Computed values

[PBEsol] Ti2PtNiSi2 (Pmn21), +1.5% biaxial strain in the (010) plane, other dimensions held: mean distance to the nearest neighbour = 2.452 Å, shortest distance from Ni to its first shell of neighbours = 2.372 Å, longest distance from Ni to its first shell of neighbours = 2.909 Å
[PBEsol] TaNbCN (Pmm2), under biaxial strain of +2.4% in the (010) plane (remark: without LO-TO splitting): top optical phonon = 602 cm⁻¹
[rigid-ion Morse (force field)] cubic BaTiO3 (Pm-3m), under biaxial strain of +2% in the (001) plane: lowest optical phonon at the zone centre (negative if imaginary) = 185.5 cm⁻¹
[LDA] C, sheet, +1.5% uniaxial strain along the shortest lattice vector (remark: without LO-TO splitting): top optical phonon = 1571 cm⁻¹
[PET-OMat-S (machine-learned potential)] TaSi7C8 (P3m1): lowest optical phonon at the zone centre (negative if imaginary) = 55.36 cm⁻¹
[r2SCAN] wurtzite SiC, under biaxial strain of -0.75% in the (0001) plane: calculated smallest direct gap = 4.581 eV [experimental value: unstrained SiC (3C, F-43m): smallest direct gap 6.0 eV (298 K)]
[optB88-vdW] YPt2Ga2 (I4/mmm), under biaxial strain of -3% in the (110) plane: density of states within about 0.2 eV of the Fermi level = 0.496 states/eV per atom
[r2SCAN] marcasite-type FeP2: mean electron mass = 1.27 electron masses
[PBE] MnZrO3 (R-3) (remark: doubtful): mean electron mass = 2.40 electron masses
[PET-OMAD-S+D3(BJ) (machine-learned potential)] WMo3S6Te2 (Imm2) (remark: without LO-TO splitting): top optical phonon = 443 cm⁻¹
[PET-OMat-S (machine-learned potential)] NaY2FeO6 (R-3), +3% uniaxial deformation along [0001]: volume = 12.7 Å³ per atom
[PET-MAD-S 1.6 (machine-learned potential)] HfZr2Ta3N6 (Pmm2), under biaxial strain of -0.5% in the (010) plane: energy relative to the unstrained cell = 0.870 meV/atom, mean in-plane stress, positive in tension = -2.514 GPa
[PBE] Au3Ni (Pm-3m), on the lattice of Pt3Ni (remark: doubtful): net moment = 0.00 μB per atom
[revPBE] Mo (Im-3m): volume = 15.9 Å³ per atom [experimental value: volume 15.58 Å³/atom (diffraction)]
[PET-OMat-S (machine-learned potential)] NbSSe (P-3m1) (remark: doubtful: it includes the strain energy of another functional's geometry): energy of formation = -0.90 eV per atom
[LDA] InPbS (R-3m), at 3 GPa: density of states within about 0.2 eV of the Fermi level = 0.523 states/eV per atom
[PBE] hexagonal-diamond Ge (P6_3/mmc): lowest optical phonon at the zone centre (negative if imaginary) = 53.79 cm⁻¹
[r2SCAN] Pd6GeSi2 (P-62m), +1.5% uniaxial deformation along [11-20]: density of states within about 0.2 eV of the Fermi level = 0.221 states/eV per atom, energy relative to the unstrained cell = 0.622 meV/atom, uniaxial stress, positive in tension = 0.926 GPa
[rSCAN] HfZr3N4 (P4/mmm): density of states within about 0.2 eV of the Fermi level = 0.300 states/eV per atom
[PBE] Mn3Co2Ni (P4/mmm): density of states within about 0.2 eV of the Fermi level = 0.785 states/eV per atom, spin polarisation near the Fermi level = 60.78 %, largest spin moment on one atom = 3.276 μB
[SevenNet-0 (machine-learned potential)] TiHf2NbO8 (Pmmm), under biaxial strain of -2.4% in the (100) plane: volume = 11.8 Å³ per atom
[PBE] BaSrTi2O6 (Cm), +3.6% shear strain between [100] and [010]: energy relative to the unstrained cell = 0.691 meV/atom, shear stress = 0.673 GPa
[PBE] SmMnS2Br (Pnma): volume = 22.5 Å³ per atom
[PBE] Pb4SSeTe2 (P2/m), +5.4% shear, axes [100] and [010]: energy relative to the unstrained cell = 7.642 meV/atom, shear stress = 1.423 GPa
[HSE06] Ga2AlP2Sb (P3m1): calculated band gap = 0.73 eV
[PET-OMat-S (machine-learned potential)] InAlTe3 (P63/mmc): volume = 32.5 Å³ per atom
[PBE] Ta4MnS8 (P6_3/mmc), under biaxial strain of -1.2% in the (0001) plane (remark: doubtful): density of states within about 0.4 eV of the Fermi level = 0.358 states/eV per atom, spin polarisation near the Fermi level = 27.87 %
[r2SCAN] Bi-I, -1.5% uniaxial deformation along [1-100] (remark: doubtful): density of states within about 0.2 eV of the Fermi level = 0.049 states/eV per atom
[PBEsol] Ta2NbVO10 (Pmm2) (remark: doubtful): hole mass (harmonic mean over directions) = 2.421 m_e
[PBEsol] LiWO2 (R-3m) (remark: doubtful): mean Fermi velocity = 8.308 10⁵ m/s
[PBE] Ir2PtRuSi4 (Pm): energy of formation = -0.66 eV per atom
[LAK] Cu: volume = 12.2 Å³ per atom [experimental value: volume 11.49 Å³/atom (180 K, diffraction)]